DFT results

Compound  Space group  Case  Theory  Remark  Highest-frequency Γ mode without LO–TO splitting [cm^-1]  observed
B1 scandium monoselenide  -  under biaxial strain of -0.75% in the (110) plane  DFT (PBEsol)  without LO-TO splitting  259  -
cesium potassium indium bromide (Cs2KInBr4)  P2/m, monoclinic  P = 1.5 GPa  DFT (PBEsol)  without LO-TO splitting  132  -
KCsGe2F6  Pm, monoclinic  -  HSE06 hybrid DFT  without LO-TO splitting  563  -
cadmium mercury zinc selenide (CdHgZn2Se4)  P-42m, tetragonal  -  Stillinger-Weber (force field)  without LO-TO splitting  312  -
4H-gallium selenide  -  uniaxial ε_[11-20] = +2%, ε_⊥ = 0  CHGNet 0.3.0+D3(BJ) (machine-learned potential)  without LO-TO splitting  195  unstrained GaSe (ε, P-6m2): highest zone-centre phonon = 308 cm⁻¹ (298 K, A1' mode, Raman)
Zn4SeSPo2  I-4, tetragonal  uniaxial ε_[110] = +3%, ε_⊥ = 0  r2SCAN meta-GGA  without LO-TO splitting  265  -
cadmium thorium fluoride (CdThF6)  Fm-3m, cubic  -  r2SCAN meta-GGA  without LO-TO splitting  590  -
manganese cobalt germanide (Mn2CoGe)  F-43m, cubic  +1.5% shear deformation between [110] and [001]  r2SCAN meta-GGA  doubtful: the run may have ended in a false, metastable or unconverged electronic or spin state; without LO-TO splitting  275  -
Ir-Co-Al compound IrCo2Al3  Cmmm, orthorhombic  -  PET-OMat-S (machine-learned potential)  without LO-TO splitting  385  -
strontium osmium oxide (SrOs2O6)  P-31m, trigonal  under biaxial strain of +1.5% in the (0001) plane  DFT-LDA  without LO-TO splitting  686  -
lithium hydrogen selenide  Cc, monoclinic  uniaxial strain ∥ [001]: -0.8%  HSE06 hybrid DFT  without LO-TO splitting  2391  -
CaZrF6  R-3  on the lattice of CaTiF6  r2SCAN meta-GGA  without LO-TO splitting  624  unstrained CaZrF6 (Fm-3m): highest zone-centre phonon = 637 cm⁻¹ (powder, 295 K, micro-Raman)
Ga4Al3PAs6  R3m  -3% uniaxial strain along [0001]  r2SCAN meta-GGA  without LO-TO splitting  418  -
Ag-Ni compound AgNi5  Pmmm, orthorhombic  -  EAM (force field)  without LO-TO splitting  294  -
Ag-Hg-Cu compound AgHg2Cu3  P-3m1, trigonal  -  DFT (PBEsol)  without LO-TO splitting  172  -
Bi2O2Se  I4/mmm  -  PBE0  without LO-TO splitting  439  -
Si5C2Ge3  R3m, rhombohedral  P = 4 GPa  DFT (PBEsol)  without LO-TO splitting  731  -
magnesium cobalt nickel carbide (MgCoNi2C)  P4/mmm, tetragonal  -  DFT (PBEsol)  without LO-TO splitting  666  -
aluminum thallium phosphide (AlTlP2)  I-42d, tetragonal  -  DFT (PBEsol)  without LO-TO splitting  441  -
stannite CdCu2SiTe4  -  under biaxial strain of +3% in the (110) plane  DFT (PBEsol)  without LO-TO splitting  332  -
SiSe2F5  C2/m  +2.25% shear strain between [100] and [010]  rVV10  without LO-TO splitting  780  -
beryllium telluride  P-3m1, trigonal  -  r²SCAN+D3(BJ)  without LO-TO splitting  480  BeTe (F-43m): highest zone-centre phonon = 461 cm⁻¹ (film, Raman scattering)
L12 Rh3Zr  -  -  HSE06 hybrid DFT  without LO-TO splitting  219  -
Hf-Mo-Cu compound Hf2MoCu  P4/mmm, tetragonal  -  HSE06 hybrid DFT  without LO-TO splitting  203  -